Computed values

| crystal | symmetry | case | theory | remark | result | measured |
|---|---|---|---|---|---|---|
| quartz (SiO2) | P3121 | - | DFT (PBE) | - | ΔHf -2.8 eV per atom | formation enthalpy = -910.94 kJ/mol (alpha, 298 K) |
| rhombohedral Sn2Si3C2Ge3 | R3m | (11-20) face, 5.6 Å thick | vdW-DF-C09 | - | work function Φ 4.7 eV | - |
| galena (PbS) | Fm-3m | (001) surface, 14.8 Å film | DFT (PBEsol) | - | surface energy γ 0.3 J m-2 | - |
| rhombohedral CdCl2 | R-3m | - | PBE+D3(BJ) | - | volume per atom 25 Å³/atom | volume = 24.94 Å³/atom (diffraction) |
| AuO2 | - | (001)-cut slab, thickness ~7 Å, Cu replacing the outermost Au atoms | DFT (PBEsol) | - | work function Φ 6.8 eV | - |
| rhombohedral Mg2AlNbO6 | R3 | Au_Mg (site 1 of 2), 12.5% Au substitution | revPBE | - | M_tot per cell 1 μB; highest spin moment of any atom 0.420 μB | - |
| cubic NiO | Fm-3m | (1 1 0) face, 8.6 Å thick | PET-OMAD-S (machine-learned potential) | - | surface energy γ 1.0 J m-2 | - |
| WMoSi4 | Cmmm | - | DFT-LDA | - | lattice parameter along the a axis 4.497 Å; cell parameter along the b axis 7.775 Å; unit cell dimension c 4.497 Å; calculated density 8.283 g/cm³; average nearest-neighbor distance ⟨dNN⟩ 2.574 Å; minimum distance between any two atoms 2.565 Å | - |
| trigonal MgCdSSe | P3m1 | - | DFT (PBEsol) | - | calculated minimum direct energy gap 1.625 eV | - |
| L11 CuNi | - | - | DFT (PBEsol) | doubtful | near-Fermi-level density of states (DOS, window half-width ≈ 0.2 eV) 0.860 states/eV per atom | - |
| wurtzite CdS | P63mc | (10-10) face, 14.3 Å thick | PBE+D3(BJ) | - | surface energy γ 0.5 J m-2 | - |
| LaNi2SiGe | I4mm | (110) surface, 6.2 Å film | DFT (r2SCAN) | doubtful: it includes the strain energy of another functional's geometry | surface energy γ 1.5 J m-2 | - |
| triclinic CsK3Tl4O4 | P1 | - | DFT (r2SCAN) | - | calculated density 6.221 g/cm³; average nearest-neighbor distance ⟨dNN⟩ 2.469 Å; lattice parameter along the a axis 6.992 Å; cell parameter along the b axis 7.328 Å; unit cell dimension c 7.333 Å; mean separation ⟨d⟩ between potassium and its 3 closest neighbors 2.710 Å | - |
| monoclinic SnSSe | P2/m | 2D sheet, 5-layer-thick film | PBEsol+D3 | - | CBM depth below vacuum 5.3 eV | - |
| ordered Ga0.4Al0.6As | - | (100)-cut slab, ~8 Å slab cut parallel to the {110} planes of the cubic parent structure | DFT (PBEsol) | - | E_vac − E_VBM 5.2 eV | - |
| rock-salt InP | Fm-3m | (1 1 0) face, 3.9 Å thick | rev-vdW-DF2 | - | work function Φ 4.8 eV | InP (F-43m): work function = 4.45 eV (single crystal, (110) face, n-type surface) |
| monoclinic Ga6P3Sb2As | C2 | (1 0 0) face, 6.1 Å thick | DFT (r2SCAN) | - | surface energy γ 0.7 J m-2 | - |
| hexagonal WC | P-6m2 | Mo_W, 25% Mo substitution | AM05 | - | near-Fermi-level density of states (DOS, window half-width ≈ 0.4 eV) 0.174 states/eV per atom | - |
| PbSe | Cmcm | sheet, 3 layers | HSE06@PBE | - | calculated band gap 1.4 eV | bulk PbSe (halite, Fm-3m): band gap = 0.26 eV (298 K) |
| Al4PAs3 | Cm | (010) surface, 8.0 Å film | HSE06@PBE | - | CBM depth below vacuum 4.0 eV | - |
| orthorhombic HfZrSnGeO8 | Pmmm | - | DFT (PBE) | doubtful: it includes the strain energy of another functional's geometry | ΔHf -2.5 eV per atom | - |
| monoclinic Mg2TiSiO6 | Cm | neutral V_O (next to 1 Si), pure-element reservoirs, 30-atom supercell | SevenNet-l3i5+D3(BJ) (machine-learned potential) | - | defect formation enthalpy ΔHf 6.1 eV | - |
| rhombohedral Zr2Ta3 | R-3m | (0001) face, 14.6 Å thick | DFT (PBE) | doubtful: it includes the strain energy of another functional's geometry | surface energy γ 1.9 J m-2 | - |
| cubic FeCo3 | Pm-3m | (1 1 1) face, 6.0 Å thick | DFT-LDA | - | magnetic moment per atom 1.9 Bohr magnetons per atom | - |